Calculated properties

2H-ZnS (at 8 GPa) was studied in PBE+rVV10L+U, where its average volume per atom equals 17.4 A^3/atom. As measured, ZnS (P63mc) at ambient pressure has a volume of 19.81 Å³/atom (diffraction). Mg3Sb2 (C2/m) was studied in GGA-PBEsol, where its G_H equals 19.35 GPa, its Young's modulus (Voigt–Reuss–Hill average) equals 50.83 GPa, its Poisson's ratio (Voigt–Reuss–Hill average) equals 0.313, its polycrystalline longitudinal sound velocity equals 4.183 km/s, its isotropic aggregate V_S equals 2.180 km/s and its Debye temperature derived from elastic moduli equals 245.7 K. Experiment gives Mg3Sb2 (P-3m1) a shear modulus of 15.7 GPa (resonant ultrasound spectroscopy), a Young's modulus of 41 GPa (approximate value), a longitudinal speed of sound of 3.794 km/s (polycrystal, resonant ultrasound spectroscopy), a transverse speed of sound of 1.984 km/s (polycrystal, resonant ultrasound spectroscopy) and a Debye temperature of 241 K (single crystal, calorimetric, T^3 term of low-temperature heat capacity). TiTaW2 (P4mm) was studied in GGA-PBEsol, where its near-Fermi-level density of states (DOS, window half-width ≈ 0.2 eV) equals 1.114 states/eV per atom, its mean Fermi velocity ⟨v_F⟩ equals 4.385 10⁵ m/s, its G_H equals 76.35 GPa, its Young's modulus (Voigt–Reuss–Hill average) equals 205.3 GPa, its elastic stiffness c11 equals 340.8 GPa and its elastic stiffness c12 equals 183.9 GPa. ω-Ti (-1.5% (0001) biaxial strain, out-of-plane dimension fixed) was studied in GGA-PBEsol, where its room-temperature resistivity equals 42.0 μΩ·cm. Measurements on unstrained Ti (P63/mmc) find a resistivity of 42 μΩ cm (bulk). HfNb2CN2 (P-3m1) was studied in GGA-PBEsol, where its B_0 equals 298 GPa. Within r2SCAN meta-GGA, ScAuGe (P63mc) ((0001) in-plane biaxial strain of +1%) is found to have an E_strained − E_unstrained of 3.099 meV per atom and a mean in-plane normal stress in the tension-positive convention of 2.612 GPa. Within rVV10, B2NP (I-42d) (remark: doubtful: it includes the strain energy of another functional's geometry) is found to have an E_f of -0.43 eV atom⁻¹. Within GGA-PBEsol, BN (F-43m) ((001) in-plane biaxial strain of -0.5%) is found to have a B_0 of 397 GPa. Experimentally, unstrained BN (cubic, F-43m) has a bulk modulus of 387 GPa. TiZr2NbN4 (P-6m2) was studied in PET-MAD-S 1.6 (machine-learned potential), where its E_f equals -1.77 eV atom⁻¹. α-NbPd3 (+1.2% shear deformation between [001] and [110]) was studied in GGA-PBEsol, where its room-temperature resistivity equals 12.7 μΩ·cm. Within GGA-PBEsol, TiV2B6 (R-3m) is found to have an E_f of -0.90 eV atom⁻¹. Within GGA-PBEsol, cubic antiperovskite MgCNi3 ((001) in-plane biaxial strain of +1%) is found to have a near-Fermi-level density of states (DOS, window half-width ≈ 0.2 eV) of 0.871 states/eV per atom, an intraband plasma frequency ω_p (isotropic average) of 3.317 eV, a Drude ħω_p (ab-plane component) of 3.334 eV, a bare c-axis plasma frequency ω_p,c of 3.282 eV, an orientation-averaged ρλ product of 11.22 10⁻¹⁶ Ω m² and a ρλ figure of merit for basal-plane transport of 11.04 10⁻¹⁶ Ω m². In experiments on unstrained MgCNi3 (Pm-3m), the plasma energy is 2.11 eV (polycrystal, 300 K, Drude-Lorentz fit to infrared conductivity). Within GGA-PBEsol, zinc-blende CdTe (F-43m) (at 1.5 GPa) is found to have a computed E_g^dir of 0.742 eV. In experiments on CdTe (sphalerite, F-43m) at ambient pressure, the band gap is 1.5 eV (at Γ). Within HSE06@PBE, GeSi2 (P3m1) is found to have a computed E_g^dir of 1.889 eV. Ag2InSn (P4/mmm) was studied in GGA-PBE, where its near-Fermi-level density of states (DOS, window half-width ≈ 0.2 eV) equals 0.371 states/eV per atom and its mean Fermi velocity ⟨v_F⟩ equals 10.96 10⁵ m/s. Within GGA-PBE, Ta3Au (Pm-3n) (on the lattice of Zr3Au) is found to have a near-Fermi-level density of states (DOS, window half-width ≈ 0.2 eV) of 1.571 states/eV per atom. Within PET-OMAD-S (machine-learned potential), Li3As (P63/mmc) is found to have an average volume per atom of 15.7 A^3/atom. As measured, it has a volume of 16.27 Å³/atom (diffraction). Within SCAN, ZnO (F-43m) (remark: doubtful: it includes the strain energy of another functional's geometry) is found to have an energy difference ΔE vs. the rock salt (B1) structure of -114.2 meV per atom. Within GGA-PBEsol, TaNbN2 (P4/mmm) (on the lattice of TaNbC2) is found to have a computed energy gap of 0.00 eV. Within DFT-LDA, HfOs (Pm-3m) (remark: doubtful) is found to have a mean Fermi velocity ⟨v_F⟩ of 6.966 10⁵ m/s. antifluorite Na2Te (uniaxially strained by -2% along [001]) was studied in GGA-PBEsol, where its ρ equals 3.047 g/cc, its average nearest-neighbor distance ⟨d_NN⟩ equals 3.132 Å, its shortest Te–neighbor distance in the first coordination shell equals 3.132 Å, its longest center-to-vertex distance in the Te coordination polyhedron equals 3.132 Å and its average strain perpendicular to the loading direction equals 0.561 %. In the lab, unstrained Na2Te (Fm-3m) shows a density of 2.9 g/cm³. Within WC, rutile RuO2 (under uniaxial strain of +1% in the [001] direction, other dimensions fixed) is found to have a near-Fermi-level density of states (DOS, window half-width ≈ 0.2 eV) of 0.558 states/eV per atom, an E_strained − E_unstrained of 1.910 meV per atom and a uniaxial stress σ (positive in tension) of 5.759 GPa. tetragonal PtS was studied in AM05, where its average volume per atom equals 18.4 A^3/atom. In experiments on it, the volume is 18.36 Å³/atom (diffraction). zincblende GaAs (F-43m) (-4.5% (111) biaxial strain, out-of-plane dimension fixed) was studied in GGA-PBEsol, where its average nearest-neighbor distance ⟨d_NN⟩ equals 2.372 Å, its shortest Ga–neighbor distance in the first coordination shell equals 2.372 Å and its longest center-to-vertex distance in the Ga coordination polyhedron equals 2.402 Å. Ti2TaRu3 (P4/mmm) was studied in GGA-PBE, where its average volume per atom equals 15.0 A^3/atom. Within r2SCAN meta-GGA, rocksalt TiC (uniaxially strained by -0.5% along [111]) is found to have an average volume per atom of 10.1 A^3/atom. When unstrained TiC (Fm-3m) is measured, the volume is 10.13 Å³/atom (diffraction). M'-YTaO4 (P2/c) was studied in HSE06@PBE, where its computed E_g^dir equals 6.377 eV. Measurements on YTaO4 (C2/c) find an optical gap of 5.0 eV (single crystal, absorption edge from Tauc plots of polarized transmittance). Within r2SCAN meta-GGA, ZrB2 (P6/mmm) (same cell size and shape as TiB2) is found to have a phonon-limited basal-plane resistivity at room temperature of 2.458 μΩ·cm, an e-ph resistivity at room temperature (I ∥ c) of 3.158 μΩ·cm, an electron-phonon coupling parameter of 0.102 and an electronic mean free path at room temperature of 84.93 nm. In experiments on unstrained ZrB2 (AlB2 type, P6/mmm), the resistivity is 9.2 μΩ cm (293 K). In experiments on unstrained ZrB2 (hexagonal, P6/mmm), the resistivity is 9.2 μΩ cm. Within PBE+SOC, TiHfCN (P4/mmm) is found to have a computed energy gap of 0.00 eV. Within PET-OMat-S (machine-learned potential), SrMg2Bi2 (P-3m1) is found to have an isotropic average of the lattice thermal conductivity tensor at room temperature of 3.397 W/(m K), a κ_L (⊥ c, 300 K) of 3.391 W/(m K), a c-axis κ_lat at room temperature of 3.410 W/(m K) and a mean phonon thermal conductivity κ_ph at room temperature, excluding phonon-isotope scattering of 3.412 W/(m K). Within PBE+rVV10L, AlBNAs (R3m) (uniaxially strained by -3% along [0001]) is found to have an E_strained − E_unstrained of 12.27 meV per atom and a uniaxial stress σ (positive in tension) of -10.44 GPa. Li2CuPb (F-43m) was studied in GGA-PBEsol, where its average volume per atom equals 16.0 A^3/atom.